Calculated properties

Formula	Symmetry	System	Functional	Remark	Result	experiment
Nd2ZnO4	I4/mmm	-	SevenNet-0 (machine-learned potential)	-	modulus of rigidity (Hill average) 50.18 GPa; Young's modulus E in the Hill approximation 133.3 GPa; C11 227.2 GPa; C12 162.1 GPa; C13 53.66 GPa; C33 200.2 GPa	-
monoclinic NbPtS₂Se₂	P2/m, no. 10	using the VPtS₂Se₂ cell parameters	LDA	-	computed energy gap 0.0 eV	-
rhombohedral NiAg	R-3m, no. 166	-	PBE	doubtful	magnetization M 0.2 Bohr magnetons per atom	-
tetragonal Lu₂ScInN₄	I-4m2, no. 119	(110)-plane biaxial strain: -2.25%	RPBE	-	computed energy gap 0.6 eV	-
monoclinic TaNbO₅	P2₁/m, no. 11	-	HSE06	-	computed energy gap 3.3 eV	-
beta-GaSe	P63/mmc	-	PBE+D3(BJ)	-	lowest Γ-point phonon frequency excluding acoustic modes (imaginary reported as negative) 20.45 cm⁻¹	-
rhombohedral Ti₄VCN₄	R3m, no. 160	+0.5% strain applied along the [0001] axis	GFN1-xTB (tight binding)	-	strain energy 0.285 meV/atom; axial stress under uniaxial loading (tensile positive) 1.403 GPa	-
orthorhombic NaLiCu₂Se₂	Immm, no. 71	-	PBEsol	-	computed energy gap 0.8 eV	-
cubic Mg₃ZnO₄	Pm-3m, no. 221	-	MACE-MPA-0 (machine-learned potential)	-	formation energy per atom -2.5 eV atom⁻¹	-
trigonal AuBiTe₂	P3m1, no. 156	-	r2SCAN	-	DOS within ~0.2 eV of E_F 0.227 states/eV per atom; mean carrier speed at the Fermi energy 3.197 10⁵ m/s	-
rhombohedral In₂Ga₂SSe₃	R3m, no. 160	-	LAK	-	computed minimum vertical band gap 1.121 eV	-
β-Si₃N₄	-	-2.4% strain applied along the [1-100] axis	GFN1-xTB (tight binding)	-	volume 11 Å³/atom	unstrained Si3N4 (P63/m): volume 10.39 Å³/atom (150 K, diffraction)
In2GaAl2P5	R3m	+3.6% uniaxial strain along [1-100]	SevenNet-l3i5 (machine-learned potential)	-	volume 23 Å³/atom	-
diamond cubic Si	-	-	PET-OMat-S (machine-learned potential)	-	volume 20 Å³/atom	volume 20.02 Å³/atom (diffraction)
zinc-blende AlAs	F-43m, no. 216	-	GFN1-xTB (tight binding)	without LO-TO splitting	highest phonon wavenumber at q = 0 (without LO–TO splitting) 338 cm⁻¹	highest zone-centre phonon 363 cm⁻¹ (zinc blende, Raman)
MnFe2	Fmmm	-4.5% biaxial strain in the (001) plane	r2SCAN	-	computed energy gap 0.0 eV	-
hexagonal NbMoSe₂Te₂	P-6m2, no. 187	-	optB88-vdW	-	formation energy per atom -0.5 eV atom⁻¹	-
tetragonal HfZrGe₂O₈	I-4m2, no. 119	-	PBEsol	-	computed minimum vertical band gap 4.236 eV	-
monoclinic NbTe₂	-	(001) plane strained biaxially by +1.6%, remaining dimensions unchanged	PBE+D3(BJ)	-	DOS within ~0.2 eV of E_F 0.415 states/eV per atom; strain energy 4.345 meV/atom; mean in-plane stress σ_∥ (positive = tensile) 1.984 GPa	-
HfTiN2	P4/mmm	+1% biaxial strain in the (001) plane	PET-OMAD-S (machine-learned potential)	-	strain energy 4.258 meV/atom; mean in-plane stress σ_∥ (positive = tensile) 6.382 GPa	-
TaMo7	C2/m	-	PBE	-	volume 16 Å³/atom	-
Mn2CoPd	P4/mmm	-	PBE	doubtful	degree of spin polarisation around E_F 52.68 %	-
MgZnIr4O8	F-43m	-	PBEsol+U	-	volume 11 Å³/atom	-
orthorhombic Pb₂ZrSnO₆	Amm2, no. 38	-	HSEsol	doubtful: it includes the strain energy of another functional's geometry	relative energy vs. Pmm2 ordering -6.983 meV/atom	-